First-principles data

At the DFT-PBE level, ordered Mg0.75Zn0.25O [Cmmm] (-2.4% [010] uniaxial strain) shows a mean atomic volume of 10 Å³ per atom.
At the DFT (LDA) level, B2 ZrRu (biaxially strained by -1.2% in the (001) plane) shows a mean atomic volume of 16 Å³ per atom. Experimentally, unstrained ZrRu (Pm-3m) has a volume of 17.21 Å³/atom (diffraction).
According to DFT-PBEsol, thortveitite-type In2Ge2O7 (+1% [001] uniaxial strain) has a mean atomic volume of 13 Å³ per atom. Experiment gives unstrained In2Ge2O7 (C2/m) a volume of 12.54 Å³/atom (diffraction).
At the DFT-PBE level, A15 V3Ga (biaxially strained by +1% in the (001) plane) shows a mean atomic volume of 14 Å³ per atom.